crystal  symmetry  system  theory  remark  result  measured
Al₄OSSeTe  -  two-dimensional (2D) nanosheet  r2SCAN meta-GGA  -  maximum zone-centre vibrational frequency of the computational cell 585.7 cm-1; mixing energy relative to isostructural Al₄TeSeS₂ and Al₄TeSeO₂ sheets 29.79 meV/atom  -
TiNbO4  I-4m2  (100) surface, 5.9 Å film  DFT (PBEsol)  -  mean distance to the closest neighbouring atom 1.898 Å; geometric slab thickness excluding atomic radii 4.527 Å; smallest interatomic separation 1.791 Å  -
akimotoite (magnesium metasilicate)  R3̄, rhombohedral  (101̄1) face, film thickness 8.0 Å  PBE+D3(BJ)  -  CBM depth below vacuum 2.11 eV  -
Ge₂O₈SiSn  P1, triclinic  -  MACE-MPA-0 (machine-learned potential)  -  volume 18.1 A^3/atom  -
ordered Sn₀.₅Si₀.₅C  P3m1, trigonal  neutral tin-site vacancy (site 3 of 3), 36-site supercell, all Δμ = 0 relative to the elemental phases  DFT (PBE)  -  defect formation energy 5.60 eV  -
Hf₂SSe₂Te  P3m1, trigonal  neutral hafnium self-interstitial, (0001) biaxial strain ε = +1.2% (indexed on the ordered crystal's axes), 24 atoms per cell, elemental reference states  PBE+D3(BJ)  -  defect formation energy -1.14 eV  -
SrAu2O4  I41/a  neutral Sr vacancy, 28-atom cell  r2SCAN meta-GGA  -  average outward breathing displacement of the defect's nearest neighbours 0.102 Å; maximum displacement of a host atom from its unrelaxed position 0.115 Å  -
Hf2ZrCN2  P-3m1  (10-10) surface, 11.3 Å film  r2SCAN meta-GGA  -  workfunction 3.81 eV  -
ordered HfS₀.₅Se₁.₅  C2/m, monoclinic  two-dimensional (2D) nanosheet, layer number N = 1  HSE06@PBE  -  ionization energy 6.09 eV  -
2H-molybdenum ditelluride  -  two-dimensional (2D) nanosheet, 3 monolayers  GLLB-SC  doubtful  orientationally averaged effective hole mass (harmonic average) 2.057 m₀  -
CdSnSb2  P3m1  (11-20) surface, 4.6 Å film  DFT (PBEsol)  -  ionization energy 5.03 eV  -
RuNiSi4  P4/mmm  -  r²SCAN+rVV10  -  density of states within about 0.2 eV of the Fermi energy 0.341 states/eV per atom  -
chalcopyrite CuInS2  I-42d  -  DFT (PBEsol)  doubtful: the gap is so narrow that the bands may be crossed or inverted  computed VBM–CBM gap 0.02 eV  band gap 1.5 eV (optical absorption and thermoreflectance)
FePtNi  Imm2  (100) surface, 5.4 Å film  EAM (force field)  -  surface energy γ 2.60 J/m²  -
CaMgSe₈Sn₂Zn₂  C2, monoclinic  -  DFT (PBEsol)  -  ρ_calc 4.538 g/cc; mean distance to the closest neighbouring atom 2.509 Å; length of lattice vector a 8.265 Å; b lattice parameter 10.80 Å; c-axis lattice parameter 8.728 Å; ∠(a, c) of the conventional cell 90.23 degrees  -
As₃Sb  R3̄m, rhombohedral  -  WC  doubtful  density of states within about 0.4 eV of the Fermi energy 0.180 states/eV per atom  -
Sn4S5Se3  Pm  -  PBE+D3(BJ)  -  enthalpy of formation -0.46 eV per atom  -
Hg2STe  R3m  In substituting for Hg (next to 1 S and 3 Te), 1 in 14  DFT-LDA  -  density of states within about 0.4 eV of the Fermi energy 0.099 states/eV per atom  -
MoSSe  R3m, rhombohedral  arsenic replacing sulfur, biaxially strained by -3% in the ordered crystal's own (0001) plane, 1 out of 12  PET-MAD-S 1.6+D3(BJ) (machine-learned potential)  -  substitution energy 1.44 eV  -
(001)-oriented rutile vanadium dioxide surface  P4₂/mnm, tetragonal  film thickness 5.6 Å  DFT-LDA  -  density of states within about 0.2 eV of the Fermi energy 0.506 states/eV per atom; degree of spin polarisation around EF 80.02 %; largest atomic spin magnetic moment 1.193 Bohr magnetons  -
delta′-dititanium nitride  I4₁/amd, tetragonal  boron replacing nitrogen, 1 in every 10 substituted  DFT (PBEsol)  -  length of lattice vector a 4.130 Å; c-axis lattice parameter 8.796 Å; mean distance between the dopant and its 6 nearest neighbours 2.116 Å; ΔV_atom/V_atom 1.431 %  -
Bi₂SbScTe₆  Cm, monoclinic  two-dimensional (2D) nanosheet, 2 monolayers  PBE+D3(BJ)  doubtful  CBM depth below vacuum 3.94 eV  -
MnSe₃Th  Cmcm, orthorhombic  -  SevenNet-l3i5 (machine-learned potential)  not the ground state  enthalpy of formation -1.22 eV per atom  -
SSeSn  I4₁md, tetragonal  neutral selenium self-interstitial, 24-site supercell, all Δμ = 0 relative to the elemental phases  r²SCAN+D3(BJ)  doubtful: it includes the strain energy of another functional's geometry  defect formation energy 1.56 eV  -
CHf₂N₃Zr₂  R3̄m, rhombohedral  neutral zirconium-site vacancy, cell size N_atoms = 32  DFT (PBEsol)  -  density of states within about 0.4 eV of the Fermi energy 0.237 states/eV per atom  -
(110)-oriented B2 cesium hydride surface  -  film thickness 5.4 Å  DFT (PBE)  -  surface energy γ 0.14 J/m²  -
(100)-oriented Co₄Ir surface  C2/m, monoclinic  film thickness 3.6 Å  DFT (PBE)  -  surface energy γ 2.26 J/m²  -
wurtzite MgO  P63mc  -  HSE06 hybrid DFT  -  computed maximum bandgap in the neighbourhood of the Fermi energy 5.175 eV; computed ε(lowest unoccupied) − ε(highest occupied) 5.175 eV  MgO (Fm-3m): band gap 7.77 eV
CoRhAl  P3m1  (11-20) surface, 4.0 Å film  revPBE  -  density of states within about 0.2 eV of the Fermi energy 1.044 states/eV per atom; degree of spin polarisation around EF -49.99 %; largest atomic spin magnetic moment 1.696 Bohr magnetons  -
NaSc3HgSb3As  R3m  -  DFT (PBE)  -  volume 32.1 A^3/atom  -
O₆Si₂Sn  C2, monoclinic  -  r2SCAN meta-GGA  -  volume 14.0 A^3/atom  -
CrNbC2  P-6m2  (11-20) surface, 5.8 Å film  DFT (PBE)  doubtful  density of states within about 0.2 eV of the Fermi energy 0.890 states/eV per atom  -